Within HSE06, rubidium barium lutetium fluoride (RbBaLuF$_{6}$) (P312, trigonal) is found to have a calculated band gap of 8.27 eV.
AsPRu (P2$_{1}$/c, monoclinic) was studied in r²SCAN+rVV10 (remark: without LO-TO splitting), where its highest phonon wavenumber at q = 0 (without LO–TO splitting) equals 448 cm-1.
When IrTe (P63/mmc) is measured, the volume is 18.09 Å³/atom (diffraction). Within r²SCAN+rVV10, NiAs-type IrTe is found to have an average volume per atom of 20.1 Å3/atom.
samarium protactinium carbide (SmPaC$_{2}$) (R$\bar{3}$m, rhombohedral) was studied in r2SCAN, where its average volume per atom equals 17.3 Å3/atom.
Within r²SCAN+rVV10, from the optical spectrum, niobium molybdenum silicide (NbMo$_{2}$Si$_{6}$) (Fmmm, orthorhombic) is found to have a Drude plasma energy ħω_p of 3.41 eV.
praseodymium indium oxide (Pr$_{3}$InO) (Pm$\bar{3}$m, cubic) was studied in r2SCAN, where its ρ$_{calc}$ equals 7.28 g/cm3, its signed distance to the hull of all other phases (positive above) equals -78 meV/atom and its density of states at the Fermi energy equals 0.45 per eV per atom.
Within r²SCAN+rVV10, potassium scandium selenide (KScSe$_{2}$) (R$\bar{3}$m, rhombohedral) is found to have a static dielectric constant κ of 13.1.
Within r2SCAN, strontium cerium nitride (SrCe$_{2}$N$_{3}$) (P$\bar{3}$m1, trigonal) is found to have an average volume per atom of 17.0 Å3/atom.
Within r2SCAN, rubidium lutetium fluoride (Rb$_{3}$LuF$_{6}$) (P2$_{1}$/c, monoclinic) (remark: without LO-TO splitting) is found to have a highest phonon wavenumber at q = 0 (without LO–TO splitting) of 476 cm-1.
lithium strontium phosphide (LiSrP) (P6$_{3}$/mmc, hexagonal) (temperature: 600, bands: hse06, carriers: electrons, doping: 19) was studied in AMSET without the carriers' screening of phonons (r²SCAN's bands fitted to HSE06's, with spin-orbit coupling), where its μ$_{e}$ (AMSET, 600 K) equals 13 cm² V⁻¹ s⁻¹, its μ$_{e}$ (AMSET, 600 K, second-best axis) equals 17 cm² V⁻¹ s⁻¹, its relative contribution of polar optical phonons to electron scattering in the pure crystal at 600 K equals 96 %, its electron POP scattering rate at 600 K (undoped crystal) equals 250.8 per ps, its electron mobility at n = 10¹⁹ cm⁻³ and 600 K (AMSET) equals 12 cm² V⁻¹ s⁻¹ and its σ (AMSET, n$_{e}$ = 10¹⁹ cm⁻³, T = 600 K) equals 20 S/cm.
CoP$_{2}$ (cobalt diphosphide) (Pnnm, orthorhombic) (compare: structure) was studied in RPBE, where its V$_{0}$ (RPBE) equals 13.36 Å3/atom and its ΔE$_{f}$ (RPBE) equals -0.449 eV atom⁻¹.
Within derived from perturbation theory for the dielectric response (r²SCAN), Ge$_{2}$KSbTe$_{4}$ (C2/m, monoclinic) is found to have a refractive index for light polarised along the slowest principal axis of 5.24 and an average Born effective charge of Sb of 7.48 e.